Formula & Space group & Case & Functional & Remark & Result & measured \\
\hline
MgAg & Pm-3m & (110) surface, 11.4 Å film & r²SCAN+D3(BJ) & doubtful & density of electronic states g(E) within roughly 0.2 eV on either side of the Fermi level 0.297 states/eV per atom & - \\
LuH$_{2}$ & I4/mmm, No. 139 & neutral native H interstitial, (001)-oriented, in-plane biaxial strain of -2%, supercell size 24 atoms & PBEsol & - & density of electronic states g(E) within roughly 0.4 eV on either side of the Fermi level 0.172 states/eV per atom & - \\
SnRbCsBr$_{2}$Cl$_{4}$ & I$\bar{4}$m2, No. 119 & - & TPSS & doubtful: it includes the strain energy of another functional's geometry & formation energy per atom -1.5 eV/atom & - \\
MoW$_{3}$Ta & Fmm2, No. 42 & (010)-oriented surface, 6.7 Å thick & r²SCAN & - & computed bandgap energy 0.0 eV & - \\
TaNbN2 & P-6m2 & (11-20) surface, 5.9 Å film & PBEsol & - & specific surface energy 2.9 J/m2 & - \\
Nb$_{6}$O$_{3}$SiC$_{2}$ & C2, No. 5 & - & r²SCAN & - & atomic volume 12 Å³/atom & - \\
Ag$_{3}$Ni$_{2}$ & C2/m, No. 12 & - & PBEsol & - & largest local magnetic moment (spin contribution) 0.252 μ_B & - \\
FeB & Cmcm, No. 63 & - & r²SCAN & - & magnetic moment per atom 0.9 μ_B/atom & FeB (beta-FeB type, Pnma): saturation moment per atom = 0.55 μB (4 K, magnetometry) \\